Computed values

Calculations on D022 TiAl3 (101) with DFT (r2SCAN) yield an E_surf of 1.9 J m-2.
Calculations on cubic LiPr4Ga12 (Im-3m) with DFT (r2SCAN) (remark: 4f levels left out) yield a calculated VBM–CBM gap of 0.0 eV.
With Allen and Dynes's formula (on r²SCAN's linear response, with PBEsol's spin-orbit correction), we obtain for PdBi2 (Fm-3m) (spin-orbit: if heavy) an isotropic Eliashberg T_c (r2SCAN, SOC-corrected where applicable) of 0.3 K, an anisotropic Eliashberg T_c (r2SCAN, with any spin-orbit correction) of 0.3 K and a clean-limit coherence length (r2SCAN, with any SOC correction) of 2280 nm.
Calculations on Li5Zn2Ni3In5O15 (Cmcm) with DFT (r2SCAN) yield an incompressibility of 126 GPa.
With r²SCAN with the coupling to phonons, we obtain for monoclinic V4Mo2C5 (C2/m) (spin-orbit: if heavy) a linear specific heat coefficient γ_el (r2SCAN, incl. any SOC correction) of 20.27 mJ/(mol K²).
Calculations on Tl3TeO6 (R3) with hybrid DFT (HSE06) yield a calculated E_g (direct) of 0.95 eV and a calculated fundamental gap including spin–orbit effects of 0.89 eV.
With G0W0 from HSE06, we obtain for monoclinic Fe2Se3S (Pm) (start: HSE06) a minimum direct G0W0 band gap (HSE06 starting point) of 1.46 eV and a difference between the lowest direct and fundamental band gaps (E_dir − E_g) from G₀W₀ on top of HSE06 of 0.18 eV.
Calculations on Be2SiO4 (Pmn21) (temperature: 300) with Boltzmann equation in r²SCAN yield a lattice thermal conductivity (κ_xx + κ_yy + κ_zz)/3 at room temperature (r2SCAN, BTE) of 70.45 W/(m·K), a κ_lat along the lowest-conductivity axis (T = 300 K, BTE, r²SCAN) of 56.69 W/(m·K), a κ_L,max/κ_L,min at room temperature (r2SCAN, BTE) of 1.52, a ⟨Γ/ω⟩ (phonon BTE, r2SCAN, 300 K) of 0.40 % and an off-diagonal share of the lattice thermal conductivity at room temperature from r2SCAN Boltzmann transport of 0.43 %.
With DFT (r2SCAN), we obtain for Cs4HgGa2GeTe8 (Cc) a modulus of rigidity (G) of 7 GPa and a Young modulus of 18 GPa.
With DFT (r2SCAN), we obtain for Al2SbTe (P4/mmm) a net magnetization of 0.0 Bohr magnetons per atom.
Calculations on rhombohedral Zr3Mo3SiC5 (R3m) with DFT (r2SCAN) yield a density of 7.32 g/cm^3, an E_compound − E_competing phases of 45 meV atom⁻¹ and an atomization energy per atom of 6.97 eV/atom.
With r²SCAN+rVV10, we obtain for orthorhombic WTc2H (001) (Immm) a work function Φ of 4.5 eV.
Calculations on trigonal Sc5S4Cl2 (P3m1) with anisotropic Eliashberg theory in r²SCAN yield an anisotropic Eliashberg T_c (r2SCAN, with any spin-orbit correction) of 7.3 K.
With DFT (r2SCAN), we obtain for BAsO3 (P213) an electronic dielectric constant of 2.11, a min. optical phonon freq. (Γ point) of 45 cm⁻¹ and a highest Γ-point phonon frequency including LO–TO splitting of 1396 cm⁻¹.
Calculations on BeSiP2 (I-42d) with DFT (r2SCAN) yield a formation energy from the elements of -0.5 eV/atom.
Calculations on the (101) surface of Co7Ni8Ga (I4/mmm) with DFT (r2SCAN) yield an E_surf of 2.4 J m-2.
With DFT (r2SCAN), we obtain for orthorhombic LiCoO2 (102) (Pnma) (ISPIN = 1) an E_surf of 1.5 J m-2.
Calculations on cubic MgTi5O8 (F-43m) with DFT (r2SCAN) yield a net magnetization of 0.0 Bohr magnetons per atom.
With DFT (r2SCAN), we obtain for tetragonal TaWN (P4/nmm) an incompressibility of 340 GPa.
With r²SCAN+rVV10, we obtain for SnO (Pca21) a V/N of 19 Å3/atom. When SnO (P4/nmm) is measured, the volume is 17.48 Å³/atom (diffraction).
Calculations on cubic RhPS (P2_13) with DD-r²SCANH with spin-orbit coupling yield a DD-r²SCANH E_g(min. direct) − E_g(fundamental) of 0.25 eV.
Calculations on the (130) surface of LaBiO2Se (Cmcm) with DFT (r2SCAN) yield an E_surf of 0.7 J m-2.
Calculations on cubic Sc2O (Fd-3m) with DFT (r2SCAN) yield a V/N of 16 Å3/atom.
Calculations on trigonal AlSi6As (P3m1) with Boltzmann transport at a constant relaxation time (r²SCAN's bands fitted to HSE06's, with spin-orbit coupling) yield a constant-relaxation-time thermoelectric power for 10²⁰ electrons/cm³ at room temperature of -111 μV/K, a hole conductivity effective mass m*_c (p = 10²⁰ cm⁻³, T = 300 K) of 1.30 m_e, a p-type Seebeck coefficient S (CRTA, p = 10²⁰ cm⁻³, T = 300 K) of 141 μV/K, a best-to-worst-axis S²σ ratio at room temperature, at the electron concentration that maximises the best-axis S²σ of 1000, a ratio of the maximum p-type power factor along the best axis to the worst-axis power factor at the same carrier concentration and 300 K of 1000 and a Fermi surface complexity factor at room temperature for an electron concentration of 10²⁰ cm⁻³ of 3.8.
With r²SCAN+rVV10, we obtain for the (102) surface of HfTe3 (P21/m) (remark: perhaps lowered by a distortion) an E_surf of 0.3 J m-2.
With DFT (r2SCAN), we obtain for rock-salt TiC a phonon-limited resistivity at room temperature along the most conductive direction (r2SCAN) of 11.70 μΩ·cm, a resistivity ratio of the least conductive to the most conductive direction at the r2SCAN level of 1.00, a Ziman resistivity ρ_e-ph at T = 77 K (r²SCAN) of 0.40 μΩ·cm, a r2SCAN phonon-limited TCR at room temperature of 0.557 % per K, an electron transport lifetime τ_tr at room temperature (Drude model, r2SCAN) of 28.7 fs and a Drude plasma frequency calculated with r2SCAN of 3.82 eV.
With r²SCAN+rVV10, we obtain for triclinic (NO)(CO2)(BF4) (P-1) a net magnetization of 0.0 Bohr magnetons per atom.
With DFT (r2SCAN), we obtain for rhombohedral Co3BeSi4 (R-3m) a modulus of rigidity (G) of 95 GPa and a Young modulus of 246 GPa.
Calculations on monoclinic Na4Bi2O (P2/m) with a learned potential, on a structure that the potential relaxed and DFT didn't yield a volume after relaxation with a machine-learning interatomic potential instead of DFT of 22.55 Å3/atom, a MLFF formation energy E_form of the MLFF-optimised structure without DFT re-optimisation of -0.798 eV/atom and a MLIP energy above competing phases (MLIP-relaxed structure, no DFT relaxation) of 29 meV atom⁻¹.
Calculations on orthorhombic Cd11Ge2Te11 (Pmm2) with hybrid DFT (HSE06) yield a calculated E_g (direct) of 0.95 eV and a calculated fundamental gap including spin–orbit effects of 0.77 eV.
With DFT (r2SCAN), we obtain for trigonal RbCu2PSe4 (P3_121) a calculated VBM–CBM gap of 1.1 eV.
Calculations on BaNiF6 (R-3m) with hybrid DFT (HSE06) yield a calculated E_g (direct) of 4.02 eV and a calculated fundamental gap including spin–orbit effects of 4.01 eV.